crystal & space group & case & theory & remark & result & experiment \\
\hline
HfCu intermetallic & P4/nmm & - & r2SCAN+D4 & - & density 12.13 g/cm³; energy above competing phases 25 meV/atom; states at Fermi level 0.54 per eV per atom & - \\
CdBe$_5$Se$_6$ (cadmium beryllium selenide) & R3 & - & HSE06 hybrid DFT & - & volume 18.8 Å³ per atom & - \\
TbB3O6 & Ibam & - & r2SCAN, quasi-harmonic to first order & - & mean linear thermal expansion at 300 K by r2SCAN 3.7 10⁻⁶/K; mean linear thermal expansion from 300 to 1000 K by r2SCAN 5.1 10⁻⁶/K; mean Grüneisen parameter at 300 K by r2SCAN 0.70; thermal pressure coefficient at 300 K by r2SCAN 1.66 MPa/K; thermal expansion along a at 300 K by r2SCAN 12.4 10⁻⁶/K; thermal expansion along b at 300 K by r2SCAN -3.5 10⁻⁶/K & - \\
ordered Hf$_{0.5}$Ti$_{0.5}$O$_2$ & P2$_1$ & - & r2SCAN meta-GGA & - & energy of formation -3.49 eV per atom & HfTiO4 (orthorhombic alpha-PbO2 type, disordered, Pbcn): formation enthalpy = -2034 kJ/mol (powder, 298 K, oxide-melt solution calorimetry with tabulated oxide enthalpies) \\
Dy$_3$Ga$_2$Sn$_3$ intermetallic & P$\bar{6}$2m & - & r2SCAN meta-GGA & 4f levels left out & calculated band gap 0.00 eV & - \\
Sr4PtAs2 & I-42d & - & r2SCAN+rVV10 & - & bulk modulus 43 GPa & - \\
Bi$_{12}$GeO$_{20}$ & I$\bar{4}$ & (100)-oriented surface & r2SCAN meta-GGA & perhaps lowered by a distortion & surface energy 0.46 J/m² & - \\
LaY3Rh3PtSbTe3 & P63mc & - & HSE06 hybrid DFT & - & calculated band gap 0.00 eV & - \\